Calculations on manganese tin iodide (MnSnI4) [P2/c, No. 13] with HSE06 yield a computed energy band gap of 2.89 eV.
In the lab, Br1 Dy1 O1 (tetragonal layered, DyOCl-type, P4/nmm) shows an optical gap of 5.41 eV (powder, diffuse reflectance spectroscopy). Calculations on Br1 Dy1 O1 [R-3m, No. 166] with DD-r2SCANH (remark: 4f levels left out) yield a computed energy band gap of 5.92 eV.
With r²SCAN, we obtain for Ca4ZnO5 [R-3m] a computed energy band gap of 3.89 eV.
In the lab, InAs (wurtzite, P63mc) shows a band gap of 0.48 eV (nanostructure, 10 K, polarized photocurrent spectroscopy). With HSE06, we obtain for wurtzite InAs [P63mc] a computed energy band gap of 0.47 eV.
In the lab, AgInS2 (Pna21) shows a band gap of 1.96 eV (orthorhombic, single crystal). With HSE06 with spin-orbit coupling, we obtain for AgInS2 [Pna21] a computed energy band gap of 1.61 eV.
With HSE06, we obtain for Sc5BSe4 [I4/m] a computed energy band gap of 0.00 eV.
With HSE06, we obtain for β-Li2TiO3 [C2/c] a computed energy band gap of 4.74 eV.
With r²SCAN, we obtain for intermetallic YCu2Zn9 [I41/amd, No. 141] a computed energy band gap of 0.00 eV.
With HSE06, we obtain for Na6MgAl4Si13O36 [C2] a computed energy band gap of 7.18 eV.
With HSE06, we obtain for Ca1 Cr2 Fe1 Mg28 O32 [Fmmm, No. 69] a computed energy band gap of 2.62 eV.
With r²SCAN, we obtain for B4 La2 O9 [P-1, No. 2] a computed energy band gap of 5.29 eV.
With r2SCAN+rVV10, we obtain for AgC6F5 ((pentafluorophenyl)silver(I)) [Cmcm, No. 63] a computed energy band gap of 3.14 eV.
With revTPSS, we obtain for titanium tantalum silicide (TiTaSi) [Fddd, No. 70] a computed energy band gap of 0.00 eV.
With r²SCAN, we obtain for CaNb2O6 [P21/c] a computed energy band gap of 3.71 eV.
Calculations on ZrNb5C5 [C2/m] with r²SCAN yield a computed energy band gap of 0.00 eV.
With r2SCANh, we obtain for scandium molybdenum nitride (Sc3MoN4) [P2/c, No. 13] a computed energy band gap of 1.29 eV.
With HSEsol, we obtain for cadmium zinc tin arsenide (CdZn7Sn8As16) [I-4, No. 82] a computed energy band gap of 0.66 eV.
With revTPSS, we obtain for Sc4CN [C2/m] a computed energy band gap of 0.00 eV.
With HSE06, we obtain for F2 Na1 O2 V1 [P21, No. 4] a computed energy band gap of 3.85 eV.
When LiCuIn2Se4 (alloy, I-42d) is measured, the band gap is 1.5 eV. With HSE06, we obtain for lithium copper indium selenide (LiCuIn2Se4) [I-4, No. 82] a computed energy band gap of 1.53 eV.
With HSE06, we obtain for B1 Se3 Tl1 [Cc, No. 9] a computed energy band gap of 1.66 eV.
Measurements on Zn2TiO4 (cubic inverse spinel, Fd-3m) find an optical gap of 3.44 eV (direct Tauc plot, phase assigned within multiphase powder, diffuse reflectance Tauc plot). With HSE06, we obtain for Zn2TiO4 (dizinc titanate) [I-42d, No. 122] a computed energy band gap of 5.00 eV.
With HSE06, we obtain for C1 K1 O3 Tl1 [C2/c, No. 15] a computed energy band gap of 4.51 eV.
Calculations on barium palladium arsenide (Ba2Pd5As3) [Ibam, No. 72] with r²SCAN yield a computed energy band gap of 0.00 eV.
Calculations on tungsten nitride (W5N6) [P63/mcm, No. 193] with r2SCAN+rVV10 yield a computed energy band gap of 0.00 eV.
With evGW0, we obtain for ordered ZnSe0.75S0.25 [P-43m, No. 215] a computed energy band gap of 3.05 eV.
With HSE06, we obtain for ordered Mg0.8Zn0.2Se [P21, No. 4] a computed energy band gap of 3.38 eV.
Calculations on Ag2Zn2Mo3O12 [P1] with r2SCAN+U yield a computed energy band gap of 2.51 eV.
Calculations on intermetallic Ba3Au3Zn [Imm2, No. 44] with r²SCAN yield a computed energy band gap of 0.00 eV.
Calculations on MgHfO3 (magnesium hafnate) [R-3, No. 148] with DD-RSH-CAM with spin-orbit coupling yield a computed energy band gap of 8.27 eV.
With HSE06, we obtain for Na2AgSb [Cmcm] a computed energy band gap of 1.06 eV.
With r²SCAN, we obtain for lithium magnesium indium oxide (LiMg6InO8) [P4/mmm, No. 123] a computed energy band gap of 3.63 eV.